DFT results

Calculations on Mg5CdO6 (C2/m) (-0.75% biaxial strain in the (001) plane) with PBEsol yield an electron effective mass of 0.32 mₑ.
Calculations on B2 iron rhodium (Pm-3m) with PBEsol yield a bulk modulus B of 228 GPa.
Calculations on cubic lanthanum gallate with optB88-vdW yield a formation enthalpy of -2.9 eV per atom.
Calculations on ordered Ba0.5Sr0.5ZrO3 (Pmm2) with AM05 yield an electron effective mass of 0.57 mₑ.
With r2SCAN, we obtain for Ta2NbN3 (P-6m2) (remark: doubtful: it includes the strain energy of another functional's geometry) a total energy with respect to the Imm2 configuration with 50% unlike-atom pairs of -0.282 meV per atom.
Calculations on ordered Ba0.5Ca0.5O (P-6m2) with r2SCAN+D3(BJ) yield an electron effective mass of 0.63 mₑ.
Calculations on Lu2Y (R-3m) with PET-MAD-S 1.6 (machine-learned potential) yield a formation enthalpy of 0.0 eV per atom.
With PBE0@PBE, we obtain for ordered GaP0.5As0.5 (P-4m2) a calculated band gap of 2.6 eV. In experiments on GaP0.5As0.5 (alloy, F-43m), the band gap is 2.0 eV (300 K).
Calculations on CuAl3 (C2/m) with PET-OMAD-S (machine-learned potential) yield an average volume per atom of 15 Å3/atom.
Calculations on La2BiTiO6 (Fm-3m) with RPBE yield an average DOS within approximately ±0.2 eV of the Fermi level of 0.826 states/eV per atom.
Calculations on Mg7La (P4/mmm) (-1% biaxial strain in the (001) plane) with PBEsol (remark: without LO-TO splitting) yield a highest phonon wavenumber at q = 0 (without LO–TO splitting) of 242 cm-1.
With PBEsol, we obtain for InGaAlN3 (Cm) (+1.5% biaxial strain in the (001) plane) a calculated band gap of 1.1 eV.
Calculations on mercury sulfide (P63mc) with Stillinger-Weber (force field) yield an average volume per atom of 25 Å3/atom. When HgS (F-43m) is measured, the volume is 25.05 Å³/atom (diffraction).
Calculations on GaAlNAs (Pmm2) (+1.5% uniaxial strain along [100]) with rSCAN yield an average volume per atom of 16 Å3/atom.
Calculations on Pb2WTeO8 (I-4) with LAK yield a formation enthalpy of -1.8 eV per atom.
Calculations on strontium bromide (P42/mnm) with r2SCAN (remark: without LO-TO splitting) yield a highest phonon wavenumber at q = 0 (without LO–TO splitting) of 146 cm-1.